chalcopyrite CdSiP2, +0.75% (001) biaxial strain
functional: RS-DDH
calculated band gap E_g: 1.9 eV
expt.: unstrained CdSiP2 (I-42d): band gap 2.2 eV